Calculated properties

According to DFT-LDA, In₂Al₂As₂SbP (space group Pm) has an empirical Vickers hardness estimate of 5.103 GPa, a polycrystalline longitudinal elastic wave velocity vl of 4.802 km s⁻¹, a transverse elastic wave velocity in the polycrystal of 2.665 km s⁻¹ and a Debye temperature (elastic) of 300.0 K.

According to GGA-PBE, wurtzite aluminum monophosphide (space group P6₃mc) has a calculated Eg of 1.96 eV. Experimentally, AlP (F-43m) has a band gap of 2.45 eV (300 K, indirect absorption edge).

According to r²SCAN+rVV10, LaSi₂NbO₈ (space group I-4m2) has a V/N of 11.8 A^3/atom.

At the optB88-vdW level, the (1 1 0) face of NbMo (space group I4₁/amd) (9.0 Å film) shows a vacuum work function of 4.59 eV.

According to GGA-PBE, the (11-20) face of CoPtSi₄ (space group R-3m) (5.8 Å film) has a DOS near EF (about ±0.2 eV) of 0.483 states/eV per atom.

At the GGA-PBEsol level, S substituting for P (site 3 of 4) in TaNb2AsP2 (space group Cm) (1 in 12) (remark: doubtful: it includes the strain energy of another functional's geometry) shows an energy of substitution of -0.18 eV.

According to MACE-MPA-0 (machine-learned potential), PdPt₂Ni (space group Pmmm) has a formation energy per atom of -0.05 eV per atom.

According to GGA-PBE, a sheet of SnPbPt₂S₃Se₅ (remark: doubtful) has an ionization energy of 5.74 eV.

At the RPBE+D3 level, the (1 1 0) face of cubic potassium tetrahydridoborate (space group F-43m) (11.9 Å film) shows a calculated minimum direct band gap of 5.080 eV.

At the PBE+D3(BJ) level, SnGeSi₂O₈ (space group P1) (remark: doubtful) shows a directionally averaged hole effective mass (harmonic mean) of 3.514 m_e.

According to PET-OMAD-S (machine-learned potential), AlIn₂GaTe₄ (space group I222) has a V/N of 28.3 A^3/atom.

At the r2SCAN meta-GGA level, Si2SnC (space group P31m) shows a Debye temperature (elastic) of 529.6 K.

According to HSE06@PBE, the (11-20) face of wurtzite magnesium selenide (space group P6₃mc) (4.2 Å film) has an ionization energy of 7.06 eV.

According to GGA-PBE, the (1 0 0) face of KLaHf₂O₆ (space group Imm2) (11.7 Å film) has an ionization energy of 5.88 eV.

At the GGA-PBE level, a neutral Ti vacancy (site 2 of 2) in BaSr2Ti2SnO9 (space group P3m1) (30-atom cell) shows a total magnetic moment per cell of 3.999 Bohr magnetons and a highest spin moment of any atom of 0.546 Bohr magnetons.

According to PET-OMAD-S (machine-learned potential), HfNb₂C₃ (space group C2/m) has a softest optical mode frequency at q = 0 (negative if unstable) of 115.8 cm^-1.

According to DFT-LDA, PdPb₂ (space group I4/mcm) (remark: doubtful: it includes the strain energy of another functional's geometry) has a formation energy per atom of -0.18 eV per atom.

According to HSE06 hybrid DFT, a sheet of tetradymite (Bi₂Te₂S) (2 layers) has a calculated Eg of 1.08 eV. In experiments on bulk Bi2Te2S (R-3m), the band gap is 0.22 eV (polycrystal, from the Seebeck coefficient against temperature).

At the GGA-PBE level, a neutral vacancy on the cadmium sublattice in Li₄PdCdIn₂ (space group R3m) (32-atom cell) shows a DOS near EF (about ±0.4 eV) of 0.348 states/eV per atom.

At the DFT-LDA level, fluorine replacing oxygen (site 3 of 6) in La₃YO₆ (space group P3m1) (1 in 18) shows an energy of substitution of 0.93 eV.

At the GGA-PBE level, the (11-20) surface of CdZnO2 (space group R3m) (5.0 Å film) shows an ionization energy of 5.67 eV.

At the PET-OMAD-S (machine-learned potential) level, MgAlInTiN₄ (space group P3m1) shows a G_Hill of 66.99 GPa, a polycrystalline Young's modulus (Hill) of 177.5 GPa, a highest Gamma-point phonon wavenumber of the calculated cell of 672.2 cm^-1, an alloy formation enthalpy from the P-6m2 parent compounds MgIn₂TiN₄ and MgAl₂TiN₄ of 20.97 meV/atom, a Hill-averaged Poisson ratio of 0.325 and a polycrystalline longitudinal elastic wave velocity vl of 7.439 km s⁻¹.

According to GGA-PBE, the (110) surface of beta-LiPb (space group Pm-3m) (12.4 Å film) has a calculated Eg of 0.00 eV.

According to GGA-PBE, Sr₅Sb₃O₁₂ (space group P-1) has a DOS near EF (about ±0.4 eV) of 0.096 states/eV per atom.